Calculated properties

zinc-blende indium arsenide by DFT-PBEsol => bulk modulus K 56 GPa [measured: bulk modulus = 57.9 GPa (from measured elastic constants)]
KInTe2 [I4/mcm] by DFT-PBEsol => calculated smallest direct gap 1.137 eV
ZnCdSe2 [P3m1, No. 156] by DFT-PBEsol (remark: without LO-TO splitting) => highest-frequency Γ mode without LO–TO splitting 210 cm-1
zircon-type LuPO4 [I41/amd] by AM05 => heat of formation -3.11 eV atom⁻¹ [measured: formation enthalpy = -1956 kJ/mol (powder, 298.15 K, oxide-melt solution calorimetry)]
VTiCN [P3m1, No. 156] by DFT-r2SCAN => frequency of the lowest Γ-point optical mode (negative values denote imaginary frequencies) 256.5 cm-1, phonon-limited basal-plane resistivity at room temperature 37.69 μΩ·cm, phonon contribution to the c-axis resistivity at room temperature 19.52 μΩ·cm, dimensionless electron–phonon coupling λel-ph 0.293, electron MFP at room temperature 8.967 nm
Mg2BaSb2 [P-3m1, No. 164], under an applied pressure of 4.5 GPa by DFT-PBEsol => hole eff. mass (directional harmonic avg.) 0.230 m_0
ScGaAl2N4 [P4mm], +1% uniaxial strain along [001] by DFT-PBEsol => G_VRH 168.3 GPa, E_Hill 404.1 GPa, C11 495.6 GPa, C12 46.00 GPa, C13 148.2 GPa
PbGaGeH [P3m1] by DFT-PBEsol => DOS near EF (about ±0.2 eV) 0.149 states/eV per atom
BAlN2 [Pmc21, No. 26] by HSE06@PBE => calculated band gap 5.47 eV
indium(I) iodide [Cmcm, No. 63] by PET-OMAD-S (machine-learned potential) => volume 34.5 Å^3/atom [measured: volume = 37.20 Å³/atom (diffraction)]
Zn4Se3O [P-43m] by DFT-PBEsol => G_VRH 28.97 GPa, E_Hill 77.28 GPa, maximum phonon frequency at Γ (simulation cell) 368.3 cm-1, mixing energy relative to ZnSe and ZnO in the F-43m structure 108.7 meV/atom, isotropic Poisson ratio (VRH) 0.334, vL (polycrystal) 4.584 km/s
WRu2In [Fm-3m] by PET-MAD-S 1.6 (machine-learned potential) (remark: without LO-TO splitting) => highest-frequency Γ mode without LO–TO splitting 203 cm-1
disilicon dinitride oxide [Cmc21, No. 36] by PET-OMat-S (machine-learned potential) => volume 12.2 Å^3/atom [measured: volume = 11.76 Å³/atom (diffraction)]
InTi2N MAX phase by DFT (LDA) (remark: doubtful: it includes the strain energy of another functional's geometry) => heat of formation -1.38 eV atom⁻¹
GaBP2 [P3m1, No. 156] by DFT (LDA) => calculated band gap 0.23 eV
cubic barium fluoride [Fm-3m, No. 225] by WC => volume 19.6 Å^3/atom [measured: volume = 19.86 Å³/atom (diffraction)]